| Formula | Symmetry | System | measured | Theory | Remark | Volume [Å3/atom] |
|---|---|---|---|---|---|---|
| Zn5S3Se2 | Cm | - | - | Stillinger-Weber (force field) | - | 21.1 |
| Pb2CuN2 | I4/mmm | - | - | DFT (PBEsol) | - | 16.5 |
| antifluorite Be2C | - | under biaxial strain of +0.8% in the (110) plane | unstrained Be2C (Fm-3m): volume 6.77 Å³/atom (diffraction) | DFT-LDA | - | 6.6 |
| Sb2S2Te | I4/mmm | - | - | r2SCAN meta-GGA | - | 25.7 |
| HfGeSi2O8 | P2 | - | - | r2SCAN meta-GGA | - | 10.2 |
| zinc-blende FeN | - | - | volume 9.99 Å³/atom (diffraction) | PET-OMat-S (machine-learned potential) | - | 9.4 |
| Ta2SiGe3 | Amm2 | - | - | RPBE | - | 16.5 |
| spinel ZnAl2Se4 | - | - | ZnAl2Se4 (I-4): volume 23.58 Å³/atom (diffraction) | DFT (PBEsol) | - | 21.0 |
| Mn2Sb | P4/nmm | - | volume 18.17 Å³/atom (diffraction) | DFT (PBEsol) | not the ground state | 15.6 |
| HfSn2S3Se3 | Cm | - | - | optB88-vdW | - | 25.4 |
| rock-salt HgTe | Fm-3m | - | HgTe (F-43m): volume 33.70 Å³/atom (diffraction) | PET-MAD-S 1.6 (machine-learned potential) | - | 28.4 |
| LaCuNCl | R3m | under 1.5 GPa | - | PET-MAD-S 1.6 (machine-learned potential) | - | 22.4 |
| B2 NiSi | - | - | NiSi (Pnma): volume 12.15 Å³/atom (diffraction) | DFT (PBE) | - | 11.4 |
| WZrTe4 | P-6m2 | - | - | optB88-vdW | - | 29.6 |
| Ca3CoNb2O9 | P1 | - | - | PBE+U | - | 12.7 |
| HfTi3Si8 | C222 | +1% biaxial strain in the (001) plane | - | SevenNet-l3i5 (machine-learned potential) | - | 14.8 |